Simulation summary

[HSE06] lithium oxide (LiO) (P42/mnm): cell length a = 4.771 Å, cell parameter along the c axis = 3.410 Å, calculated density = 1.963 g/cc, mean nearest-neighbour (NN) spacing = 1.698 Å, average distance from Li to its 4 nearest neighbors = 1.916 Å [experiment: LiO (P63/mmc): density 2.31 g/cm³]
[r²SCAN] L12 PtNi3, vanadium replacing nickel, 1 out of 24 (remark: doubtful): cell length a = 3.629 Å, doped-site bond distance d_avg, averaged over the 12 nearest neighbours = 2.566 Å, lattice volume change on a per-atom basis = 0.391 %
[r²SCAN] ZrCu6Ga6 intermetallic (C2/m): cell length a = 9.929 Å, lattice parameter b = 8.287 Å, cell parameter along the c axis = 5.129 Å
[HSE06] NaCNS (Pnma): cell length a = 13.48 Å, lattice parameter b = 4.106 Å, cell parameter along the c axis = 5.664 Å [experiment: a = 13.38, b = 4.09, c = 5.66 Å (diffraction, on the paper's own axes)]